Simulation summary

r²SCAN predicts that rhombohedral Ga2Zn3Se6 (No. 146) ((10-10)-plane biaxial strain: -2%) has an energy relative to the unstrained cell of 6.224 meV/atom and a mean in-plane stress, positive in tension of -1.998 GPa.
PET-OMat-S (machine-learned potential) gives AlMn (P4/mmm) (-1.2% biaxial strain in the (001) plane) (remark: not the ground state; doubtful: it relaxed to a cell whose proportions differ from the given one's by over 8%) an energy relative to the unstrained cell of 3.124 meV/atom and a mean in-plane stress, positive in tension of -3.211 GPa.
PET-OMat-S (machine-learned potential) gives CoAu5Ga2Bi2 (P3m1) a volume of 21.9 Å³ per atom.
PBEsol gives AgAuNiSb (P3m1) a density of 11.54 g/cm³, a mean distance to the nearest neighbour of 2.634 Å, a lattice constant a of 3.068 Å and a mean distance from the Sb site to its 3 nearest neighbours of 2.527 Å.
r²SCAN+D3(BJ)-ATM predicts that hexagonal Au3Nb4 (No. 191) has a volume of 17.7 Å³ per atom.
LDA gives tetragonal vanadium disilicide (No. 139) (lattice parameters set to VGe2 values) a calculated band gap of 0.00 eV. When unstrained VSi2 (P6222) is measured, the band gap is 0 eV (a metal, no gap).
DD-r²SCANH gives C16H12Te2 (P21/c) a calculated smallest direct gap of 2.514 eV.
HSE06 predicts that tetragonal ordered ZnS0.8Te0.2 (No. 82) has a mean electron effective mass of 0.17 electron masses.
r²SCAN+rVV10 predicts that beta-lead monoxide ((100)-plane biaxial strain: +1.2%) (remark: doubtful) has a hole mass (harmonic mean over directions) of 2.206 m_e.
LDA gives tetragonal CuMg2 (No. 123) a formation energy of 0.09 eV per atom. When CuMg2 (orthorhombic, Fddd) is measured, the formation enthalpy is -0.102 eV/atom (298 K).
MS0 predicts that tetragonal Ga5Ti4Sc (No. 123) has a net magnetic moment of 0.05 μB per atom.
PET-OMat-S (machine-learned potential) predicts that orthorhombic NiInLi2F8 (No. 65) (at 6 GPa) has a volume of 10.7 Å³ per atom.
HSE06+D3 predicts that rhombohedral CB4Cl6O (No. 160) (at 1 GPa) has a lattice constant a of 10.81 Å, a lattice constant c of 7.323 Å, a density of 1.909 g/cm³, a mean distance to the nearest neighbour of 1.609 Å, a shortest distance from C to its first shell of neighbours of 1.131 Å and a longest distance from C to its first shell of neighbours of 1.131 Å. As measured, CB4Cl6O (R3m) at ambient pressure has a = 11.15, c = 7.586 Å (292 K, diffraction).
PBEsol predicts that tetragonal PtIrLaSi2 (No. 129) has a density of states within about 0.2 eV of the Fermi level of 0.361 states/eV per atom, a shear modulus (Hill average) of 86.02 GPa, a Young's modulus (Hill average) of 221.1 GPa, an elastic constant C11 of 289.9 GPa, an elastic constant C12 of 112.4 GPa and an elastic constant C13 of 121.7 GPa.
ωB97X gives orthorhombic HgCdCu4Cl8 (No. 38) a calculated band gap of 6.82 eV.
r²SCAN gives trigonal plutonium(III) oxysulfide (No. 164) (+0.8% strain applied along the [0001] axis) a net magnetic moment of 2.00 μB per atom.